According to r²SCAN, Zn4SnSiO8 in F-43m, #216 (remark: doubtful) has a directionally averaged hole effective mass (harmonic mean) of 2.373 m₀.
At the GGA-PBE level, BaAl2HfO6 in R32, #155 (at a pressure of 6 GPa) shows a directionally averaged hole effective mass (harmonic mean) of 1.080 m₀.
At the r²SCAN level, LaYAl2O6 in P4/mmm, #123 (under +0.75% shear between [110] and [001]) shows a directionally averaged hole effective mass (harmonic mean) of 0.833 m₀, an E(ε) − E(0) of 0.304 meV per atom and a shear stress of 1.227 GPa.
At the r2SCAN+D3(BJ) level, Na2S in P42/mnm, #136 (remark: doubtful) shows a directionally averaged hole effective mass (harmonic mean) of 1.192 m₀.
According to r²SCAN, Y2Sc2InN5 in R3m, #160 has a directionally averaged hole effective mass (harmonic mean) of 0.436 m₀.
According to r2SCAN+D4, Al4TeSeS2 in P3m1, #156 has a directionally averaged hole effective mass (harmonic mean) of 0.309 m₀.
At the optB88-vdW level, Cu4SiCS6 in C2, #5 shows a directionally averaged hole effective mass (harmonic mean) of 0.645 m₀.
At the LDA level, BaSrZr2O6 in Amm2, #38 (ε = +1.5% along [010], all other strain components zero) shows a directionally averaged hole effective mass (harmonic mean) of 1.293 m₀.
At the r²SCAN level, Li5AgO2S in P4/mmm, #123 (+1.5% uniaxial deformation along [100]) shows a directionally averaged hole effective mass (harmonic mean) of 1.148 m₀.
According to GGA-PBEsol, orthorhombic CaTiO3 in Pnma, #62 (+2% biaxial strain parallel to (001), zero out-of-plane strain) (remark: doubtful) has a directionally averaged hole effective mass (harmonic mean) of 1.856 m₀.
At the GGA-PBE level, Y6AlGaN8 in C2/m, #12 shows a directionally averaged hole effective mass (harmonic mean) of 0.457 m₀.
According to r2SCAN+D4, Hg11Ga4P4Cl16 in C2/m (+2% uniaxial strain along [001], other dimensions held) (remark: doubtful) has a directionally averaged hole effective mass (harmonic mean) of 2.274 m₀.
According to LDA, Pb2TiSnO6 in P4mm, #99 has a directionally averaged hole effective mass (harmonic mean) of 0.659 m₀.
According to GGA-PBE, SrPbSn2O6 in I-42m, #121 (-1.5% uniaxial deformation along [110]) has a directionally averaged hole effective mass (harmonic mean) of 1.369 m₀, an E(ε) − E(0) of 1.961 meV per atom and an axial stress under uniaxial loading (tensile positive) of -2.912 GPa.
At the PBE+D3 level, Li5SbO5 in C2/m, #12 (remark: doubtful) shows a directionally averaged hole effective mass (harmonic mean) of 1.420 m₀.
At the r2SCAN+rVV10 level, Mg2CdZnO4 in P4/mmm, #123 (remark: doubtful) shows a directionally averaged hole effective mass (harmonic mean) of 0.650 m₀.
At the GGA-PBEsol level, CSi3O8 in P3m1, #156 (remark: doubtful) shows a directionally averaged hole effective mass (harmonic mean) of 1.341 m₀.
At the GGA-PBEsol level, CaPbTi2O6 in P4mm (+1.2% uniaxial strain along [110]) shows a directionally averaged hole effective mass (harmonic mean) of 0.848 m₀, an E(ε) − E(0) of 1.122 meV per atom and an axial stress under uniaxial loading (tensile positive) of 2.554 GPa.
According to GGA-PBEsol, Ag2CO3 in C2/m, #12 (lattice fixed to that of Na2CO3) has a directionally averaged hole effective mass (harmonic mean) of 1.729 m₀.
At the PBE+D3(BJ) level, cubic SbNa3 in Fm-3m shows a directionally averaged hole effective mass (harmonic mean) of 0.180 m₀.
According to GGA-PBE, InTaO4 in Cmmm, #65 (lattice fixed to that of InVO4) has a directionally averaged hole effective mass (harmonic mean) of 1.820 m₀.
At the GGA-PBEsol level, ordered Ga0.75Al0.25N in Cm, #8 (+3% uniaxial deformation along [001]) shows a directionally averaged hole effective mass (harmonic mean) of 0.553 m₀, an E(ε) − E(0) of 8.993 meV per atom and an axial stress under uniaxial loading (tensile positive) of 8.780 GPa.
At the r²SCAN level, SnPbSi2O8 in Imm2, #44 shows a directionally averaged hole effective mass (harmonic mean) of 1.530 m₀.
At the GGA-PBE level, CaMg2Bi2 in P-3m1, #164 (+1% biaxial strain parallel to (0001), zero out-of-plane strain) shows a directionally averaged hole effective mass (harmonic mean) of 0.086 m₀. Experiment gives unstrained CaMg2Bi2 (P-3m1) a hole mass of 0.46 m_e (single crystal, density-of-states mass from room-temperature Seebeck and Hall data).
According to GGA-PBEsol, ordered In0.5Al0.5Sb in Cm, #8 (-1% uniaxial deformation along [001]) has a directionally averaged hole effective mass (harmonic mean) of 0.110 m₀, an E(ε) − E(0) of 0.542 meV per atom and an axial stress under uniaxial loading (tensile positive) of -0.542 GPa.
According to GGA-PBEsol, an isolated sheet of BaIn2Te4 (lattice fixed to that of BaBi2Te4) has a directionally averaged hole effective mass (harmonic mean) of 0.337 m₀.
According to MS2, AlBN2 in P-6m2, #187 (at a pressure of 1.5 GPa) has a directionally averaged hole effective mass (harmonic mean) of 1.835 m₀.
According to GGA-PBE, cubic antiperovskite Na3OI has a directionally averaged hole effective mass (harmonic mean) of 1.273 m₀.
According to GGA-PBE, MgCdZn2O4 in P3m1, #156 (-1.5% isotropic strain within the (0001) plane) has a directionally averaged hole effective mass (harmonic mean) of 0.503 m₀, an E(ε) − E(0) of 3.459 meV per atom and a mean in-plane stress σ_∥ (positive = tensile) of -2.780 GPa.
According to PBE+D3(BJ), Mg3H4O5 in P-3m1, #164 (+1.6% uniaxial deformation along [1-100]) has a directionally averaged hole effective mass (harmonic mean) of 1.242 m₀, an E(ε) − E(0) of 0.941 meV per atom and an axial stress under uniaxial loading (tensile positive) of 2.641 GPa.
At the LAK level, 2H-AlCuO2 in P63/mmc (at 3 GPa) (remark: doubtful) shows a directionally averaged hole effective mass (harmonic mean) of 6.088 m₀. Experimentally, AlCuO2 (delafossite 3R, R-3m) at ambient pressure has a hole mass of 0.9 m_e (single crystal, in the basal plane, 300 K, ARPES).
At the GGA-PBE level, HfTiO4 in I-4m2 shows a directionally averaged hole effective mass (harmonic mean) of 2.671 m₀.